Formula  Space group  Case  Theory  Result  experiment
Ni3PSn2Cl  R3m, no. 160  neutral vacant Cl site, calculated in a cell of 28 atoms  GGA-PBEsol  density of states within about 0.4 eV of the Fermi level 0.555 states/eV per atom  -
MoWS4  C2/m, no. 12  -  PBE+D3(BJ)  calculated smallest direct gap 1.555 eV  Mo0.5W0.5S2 (alloy, 2H, P63/mmc): smallest direct gap 1.94 eV (80 K, reflectance spectroscopy)
Zn4GeSiO8  I-4  -  PBE+D3  calculated widest gap near the Fermi level 2.394 eV; calculated gap between filled and empty levels 2.394 eV  -
Ba2Ca2Li3MgZn4  Pm, no. 6  -  GGA-PBE  formation energy -0.11 eV per atom  -